DFT results

DFT-r2SCAN predicts that YNiSi [P-6m2] has a crystal density of 5.35 g/cm³, a cohesion energy of 5.29 eV atom⁻¹ and a density of states at the Fermi energy of 0.87 per eV per atom. Experimentally, Na2C2O4 (P21/c) has a formation enthalpy of -1323 kJ/mol, or -1.714 eV/atom (powder, 298.15 K, solution calorimetry). DFT-HSE06 gives natroxalate (sodium ethanedioate) an E_f of -1.58 eV atom⁻¹. DFT-r2SCAN gives W2CoNiSi2 [P21/m] a compression modulus of 297 GPa. r2SCAN+U predicts that barium monoferrite [P31m] has an E_f of -2.16 eV atom⁻¹.